Computed values

| formula | space group | system | measured | theory | remark | result |
|---|---|---|---|---|---|---|
| TaSi2C3 | P3m1 | -1% uniaxial strain along [0001] | - | HSE | - | N(E) within ~0.2 eV of E$_{F}$ 0.255 states/eV per atom; elastic strain energy 1.526 meV/atom; uniaxial normal stress (compression negative) -4.309 GPa |
| Mn$_{3}$SnN antiperovskite | - | - | - | PBEsol+SOC | - | calculated band-gap energy 0.00 eV |
| TaRuNiAl | #216 | - | - | rMS-RPBEl | doubtful: the average over energy may be far from the value at the Fermi level itself, and can even change the other way | N(E) within ~0.2 eV of E$_{F}$ 0.801 states/eV per atom |
| bismuth niobate | #15 | (001) in-plane biaxial strain of -1% | BiNbO4 (P-1): optical gap 3.36 eV (at an unstated temperature, by diffuse reflectance, on a polycrystal) | LC-ωPBE | - | calculated smallest valence-to-conduction band gap at the same k-point 8.920 eV; elastic strain energy 1.840 meV/atom; mean biaxial stress (tension positive) -2.387 GPa |